Crystal	Symmetry	Case	Functional	Remark	Result	expt.
BeCd3TeSe3	R3m	-	GGA-PBEsol	-	calculated band gap 0.96 eV	-
monoclinic Pt3Si	-	ε_biax = -3% in the (100) plane	r²SCAN	-	volume 14.6 Å³/atom	-
Nb5B6	Cmmm	[010] axis strained uniaxially by +1.5%	r²SCAN	-	volume 10.9 Å³/atom	-
Mg2TiO4	Imma	lattice fixed to that of Mg2SiO4	HSE	-	calculated smallest direct gap 5.362 eV	-
CaAs	P-62m	-	HSE	doubtful: it includes the strain energy of another functional's geometry	formation energy -1.21 eV/atom	-
In3GaN4	P3m1	-	r²SCAN	-	lowest optical phonon at the zone centre (negative if imaginary) 67.69 cm⁻¹	-
Sc3IrZn2	P4/mmm	-	r²SCAN	-	lattice constant a 3.280 Å; lattice constant c 9.958 Å; density 7.097 g/cm³; mean distance to the nearest neighbour 2.834 Å	-
YSc2SnC	P4/mmm	-	r2SCAN-L	-	density of states within about 0.2 eV of the Fermi level 0.506 states/eV per atom	-
CuCrO4	Cmcm	+1.6% uniaxial strain along [100]	PET-OMat-S (machine-learned potential)	-	energy relative to the unstrained cell 1.118 meV/atom; uniaxial stress, positive in tension 1.849 GPa	-
ZrTa3Si2C6	P3m1	-	MS-PBEl	-	volume 13.3 Å³/atom	-
TiRu2Ga	Fm-3m	on the lattice of TiCo2Ga	r²SCAN	-	mean distance to the nearest neighbour 2.509 Å; mean distance from the Ru site to its 8 nearest neighbours 2.509 Å	-
Ni3Ag2Al	C2/m	-	GGA-PBEsol	-	density of states within about 0.2 eV of the Fermi level 0.490 states/eV per atom	-
Ti2GeAs3	P-4m2	-	HSE	-	density of states within about 0.2 eV of the Fermi level 0.258 states/eV per atom	-
LiNdSe2	R-3m	-	MS1	-	net magnetic moment 0.75 μB/atom	-
TiMnAu6	P4/mmm	-	r²SCAN	-	formation energy -0.18 eV/atom	-
Ag5BiO5	C2/m	-0.8% biaxial strain in the (001) plane	MACE-MPA-0 (machine-learned potential)	-	volume 15.1 Å³/atom	-
rock-salt SrO	Fm-3m	-	optB88-vdW	-	shear modulus (Hill average) 62.63 GPa; Young's modulus (Hill average) 153.8 GPa; elastic constant C11 190.2 GPa; elastic constant C44 57.01 GPa; transverse speed of sound in a polycrystal 3.553 km/s	shear modulus 58.7 GPa, Young's modulus 146.9 GPa (240 K, Hill average of single-crystal elastic constants), C11 172.6 GPa (single crystal, 200 K), C44 59 GPa (rock salt, single crystal), transverse speed of sound 3.435 km/s (rock salt, single crystal, 298 K, Hill average from single-crystal constants, ultrasonic pulse)
TaNb3S8	Imm2	at a pressure of 3 GPa	r2SCAN+D3(BJ)	-	volume 18.1 Å³/atom	-
KMn2S2	I4/mmm	-	DFT-LDA	doubtful	density of states within about 0.2 eV of the Fermi level 0.595 states/eV per atom; spin polarisation near the Fermi level 26.34 %	-
BiTaS4	Pnna	-	GGA-PBEsol	-	median energy of the optical transitions 2.035 eV	-
TiSe5	Cmcm	at 1 GPa	rev-vdW-DF2	-	volume 23.4 Å³/atom	-
CaNiN	P4/mmm	-	MACE-MPA-0 (machine-learned potential)	-	volume 14.9 Å³/atom	CaNiN (P42/mmc): volume 14.98 Å³/atom (diffraction)
Co2AuSn4	R-3m	-	PET-OMat-S (machine-learned potential)	without LO-TO splitting	highest zone-center phonon frequency 197 cm-1	-
SnPb2STe2	Imm2	-	HSE	-	lattice constant a 4.420 Å; lattice constant b 6.307 Å; lattice constant c 13.45 Å; density 7.266 g/cm³; mean distance to the nearest neighbour 3.033 Å	-
CaCrRh2	P4/mmm	-	DFT-LDA	-	orbital moment of the most magnetic element 0.027 μB	-
NiSi	Pmmn	sheared by +1.8% between the [010] and [100] axes	PET-MAD-S 1.6 (machine-learned potential)	-	energy relative to the unstrained cell 1.148 meV/atom; shear stress 1.802 GPa	-
TaC	P63/mmc	NiAs-type before relaxation	GGA-PBEsol	-	longitudinal speed of sound in a polycrystal 6.359 km/s; transverse speed of sound in a polycrystal 3.641 km/s; elastic Debye temperature 532.9 K	TaC (Fm-3m): Debye temperature 573 K (from elastic constants, per gram-atom basis, average or preferred value)
HfMnCoSn	F-43m	lattice fixed to that of TiMnCoSn	GGA-PBEsol	-	bulk modulus 269 GPa	-
PbGe6Se3Te4	R3m	-	r2SCAN+rVV10	-	formation energy -0.14 eV/atom	-
W8Co	I4/mmm	on the lattice of V8Co	GGA-PBEsol	-	density of states within about 0.2 eV of the Fermi level 0.812 states/eV per atom; spin polarisation near the Fermi level -7.81 %; largest spin moment on one atom 0.609 μB	-
SrGa2	P6/mmm	[1-100] axis strained uniaxially by +1.5%	PBEsol+D3(BJ)	-	lowest optical phonon at the zone centre (negative if imaginary) 73.80 cm⁻¹	-
Mg4Zn2STe5	P3m1	-	DFT-LDA	-	calculated band gap 0.00 eV	-